{"formula": "ordered Ca0.5Sr0.5F2(11-20) slab", "sg": "#166", "case": "4.0 Å thin film", "xc": "HSE06@PBE", "calculated band gap [eV]": 7.89}
{"formula": "magnesium titanate", "sg": "#12", "xc": "WC", "calculated band gap [eV]": 2.78, "experiment": "MgTiO3 (R-3): band gap = 3.7 eV (298 K)"}
{"formula": "ordered In0.5Al0.5Sb(11-20) slab", "sg": "#160", "case": "6.7 Å thin film", "xc": "DFT-PBEsol", "remark": "doubtful: the gap is so narrow that the bands may be crossed or inverted", "calculated band gap [eV]": 0.05}
{"formula": "PtPd3Te4(10-10) slab", "sg": "#164", "case": "10.8 Å thin film", "xc": "DFT-PBEsol", "calculated band gap [eV]": 0.00}
{"formula": "Lu3YO6", "sg": "#146", "xc": "HSEsol", "calculated band gap [eV]": 5.52}
{"formula": "In2SeS", "sg": "R3m", "case": "sheet, 3 layers", "xc": "r2SCAN+D3(BJ)", "calculated band gap [eV]": 1.29}
{"formula": "perovskite potassium tantalate", "xc": "DFT (LDA)", "calculated band gap [eV]": 2.04, "experiment": "band gap = 3.6 eV (perovskite)"}
{"formula": "Al2InP2As(11-20) slab", "sg": "#156", "case": "8.0 Å thin film", "xc": "DFT-PBEsol", "calculated band gap [eV]": 1.23}
{"formula": "cerium monosulfide(1 1 0) slab", "sg": "#225", "case": "5.9 Å thin film", "xc": "revPBE", "calculated band gap [eV]": 0.00, "experiment": "bulk CeS (cubic, Fm-3m): band gap = 0 eV (metallic, no gap)"}
{"formula": "cadmium stannate", "case": "slab cut parallel to the (010) plane, approximately 10 Å thick, with Zn on the outermost Cd sites", "xc": "DFT-PBEsol", "calculated band gap [eV]": 1.05}
{"formula": "Zn2CaSr3N4", "sg": "#38", "xc": "HSE06@PBE", "calculated band gap [eV]": 1.77}
{"formula": "YScInN3", "case": "(010) film, about 7 Å thick (on the ordered crystal's own axes), with Ga for the outermost Y", "xc": "SCAN", "calculated band gap [eV]": 0.62}
{"formula": "SnSSe", "sg": "#12", "xc": "HSE06@PBE", "calculated band gap [eV]": 1.36, "experiment": "SnSSe (alloy, P-3m1): band gap = 1.59 eV (nanostructure, diffuse reflectance)"}
{"formula": "ilmenite-type magnesium metastannate(11-20) slab", "sg": "#148", "case": "10.7 Å thin film", "xc": "DFT (LDA)", "calculated band gap [eV]": 1.18, "experiment": "MgSnO3 (phase not stated): optical gap = 3.38 eV (film, direct allowed, spray-deposited from 1:1 Mg:Sn solution, annealed at 500 C, Tauc plot)"}
{"formula": "lanthanum copper oxyselenide(1 0 0) slab", "sg": "#129", "case": "6.0 Å thin film", "xc": "PBE+U+D3", "calculated band gap [eV]": 1.33, "experiment": "bulk LaCuOSe (ZrCuSiAs type, P4/nmm): band gap = 2.8 eV"}
{"formula": "HgPt3(1 1 1) slab", "sg": "#221", "case": "6.9 Å thin film", "xc": "DFT-PBEsol", "calculated band gap [eV]": 0.00}